1. 1T-MnO2 [P-3m1], compare: structure: RPBE volume calculated with the RPBE functional 14.40 Å3/atom, RPBE formation energy -1.545 eV per atom, maximum atomic moment m_max at the RPBE level 2.57 Bohr magnetons; vs experimental value: MnO2 (P42/mnm): volume 9.25 Å³/atom (diffraction); MnO2 (phase not stated): formation enthalpy -514.6 kJ/mol (298 K)
2. cubic perovskite NaNbO3, compare: structure: RPBE volume calculated with the RPBE functional 12.82 Å3/atom, RPBE formation energy -2.337 eV per atom; vs experimental value: volume 12.24 Å³/atom (diffraction); NaNbO3 (orthorhombic perovskite, Pbcm): formation enthalpy -1299 kJ/mol (powder, 298 K, oxide melt solution calorimetry with thermochemical cycle)